DFT results

With PBE, we obtain for In3BNP3 in Amm2 a volume of 19.6 Å³/atom. Calculations on PbCsIBr2 in P4/mmm with PBE yield a volume of 46.4 Å³/atom. With PBEsol, we obtain for V2Nb3N5 in Amm2 a volume of 9.8 Å³/atom. Calculations on Nb2FeAlBa4O12 in Amm2 with TPSS (remark: doubtful) yield a volume of 13.1 Å³/atom. Calculations on NbTiO4 in Cmmm with MACE-MPA-0 (machine-learned potential) yield a volume of 11.5 Å³/atom. Calculations on calcite-type ScBO3 with LDA yield a volume of 9.7 Å³/atom. Experiment gives it a volume of 9.93 Å³/atom (diffraction). Calculations on ordered HfS0.5Se0.5Te in Cm with PBE+D3(BJ) yield a volume of 26.4 Å³/atom. Calculations on WAg4O4 in I4/mmm with r2SCAN yield a volume of 14.2 Å³/atom. With PBEsol, we obtain for MoTiN in I41md a volume of 11.8 Å³/atom. Calculations on TiSi2O6 in C2 with WC yield a volume of 13.6 Å³/atom. Calculations on CuCo2 in P-3m1 with PBEsol yield a volume of 10.8 Å³/atom. With PBE, we obtain for HfZrO4 in I-4m2 a volume of 14.4 Å³/atom.